Computed values

## LaSI (R-3m)
DD-RSH-CAM results
computed energy gap: 4.06 eV

## Pb2 S1 Sn1 Te2 (#156), +0.8% biaxial strain in the (0001) plane
PET-OMat-S (machine-learned potential) results
remark: without LO-TO splitting
highest phonon wavenumber at q = 0 (without LO–TO splitting): 165 1/cm

## La2YGa (P4/mmm)
PBEsol results
heat of formation: -0.27 eV per atom

## dizirconium silicide (#140)
PBEsol results
cell volume per atom: 18.8 Å³ per atom
lab value: volume = 19.39 Å³/atom (diffraction)

## O1 Zr2 (#164)
revTPSS results
cell volume per atom: 16.0 Å³ per atom

## Si5C (P-6m2), -3% uniaxial strain along [1-100], other dimensions held
r2SCAN results
average nearest-neighbor distance: 2.107 Å
minimum distance from C to its nearest neighbors: 1.917 Å
maximum distance from C to its first-shell neighbors: 2.122 Å

## Ag1 Pd4 Y1 (#216)
HSE06 results
cell volume per atom: 17.6 Å³ per atom

## Ba3 Ge4 Mg5 (#215)
SOGGA results
remark: doubtful: it includes the strain energy of another functional's geometry
heat of formation: -0.25 eV per atom

## B2 YIr (#221)
r2SCAN+rVV10 results
computed energy gap: 0.00 eV

## SrMg2Zn2 (I4/mmm)
r2SCAN results
ρph(300 K) in the ab plane: 10.45 uOhm cm
c-axis ρe-ph at 300 K: 9.605 uOhm cm
electron-phonon mass enhancement parameter λ: 0.374
mean free path le of conduction electrons at 300 K: 10.22 nm

## Cd1 Pt2 Ru1 (#123)
PET-OMAD-S (machine-learned potential) results
elastic constant C44: 69.98 GPa
VRH Poisson's ratio: 0.323
polycrystalline longitudinal sound velocity: 4.433 km/s
isotropic aggregate VS: 2.268 km/s
Debye temperature (elastic): 304.0 K

## Rb2ZnBr4 (I4/mmm)
HSE06 results
cell volume per atom: 34.4 Å³ per atom
lab value: Rb2ZnBr4 (Pna21): volume = 35.64 Å³/atom (diffraction)

## Cu2 Sc1 (#191)
PBEsol results
cell volume per atom: 15.1 Å³ per atom

## TiNiGa (P-62m), +0.5% biaxial strain in the (10-10) plane
LDA results
density of states within about 0.2 eV of the Fermi energy: 0.660 states/eV per atom

## Ca1 Hf2 O7 Zr1 (#5), +1% biaxial strain in the (001) plane
PET-MAD-S 1.6 (machine-learned potential) results
cell volume per atom: 15.5 Å³ per atom

## Li2 Pt1 Sc1 (#123), at 10 GPa
HSE06 results
remark: without LO-TO splitting
highest phonon wavenumber at q = 0 (without LO–TO splitting): 481 1/cm

## Sc3Tl2InS6 (C2/m)
r2SCAN results
heat of formation: -1.59 eV per atom

## ordered InAs0.6Sb0.4 (#160)
PET-OMAD-S (machine-learned potential) results
Voigt–Reuss–Hill shear modulus: 21.45 GPa
Young's modulus (Voigt–Reuss–Hill average): 55.74 GPa
elastic constant C11: 79.12 GPa
elastic constant C12: 30.04 GPa
elastic constant C13: 28.26 GPa
elastic constant C33: 85.80 GPa

## Pt3Cd (Pm-3m), +1.6% biaxial strain in the (001) plane
HSE06 results
density of states within about 0.2 eV of the Fermi energy: 0.725 states/eV per atom
Fermi velocity averaged over the Fermi surface: 5.329 10⁵ m/s
energy relative to the unstrained structure: 4.121 meV/atom
average in-plane stress (σxx + σyy)/2 (tensile > 0): 2.118 GPa

## YPtP2 (I-4m2)
HSE06 results
lowest ω_opt(Γ) (< 0 if imaginary): 111.9 1/cm

## MgHg4STe4 (Imm2), -3% uniaxial strain along [001]
MACE-MPA-0 (machine-learned potential) results
remark: without LO-TO splitting
highest phonon wavenumber at q = 0 (without LO–TO splitting): 256 1/cm

## moissanite-6H (silicon carbide), at 7.5 GPa
DD-RSH-CAM results
computed energy gap: 3.14 eV
lab value: SiC (α (mainly 6H), P63mc) at ambient pressure: band gap = 2.86 eV (298 K)

## N2 Nb1 Y1 (#194), +4.5% biaxial strain in the (0001) plane
HISS results
lowest ω_opt(Γ) (< 0 if imaginary): 111.8 1/cm

## Cu4 Sc1 Si4 Y3 (#12)
PET-OMat-S (machine-learned potential) results
remark: doubtful: the cell and its end members may not have kept one structure
formation energy referenced to the P63/mmc phases of YCuSi and ScCuSi: 9.201 meV/atom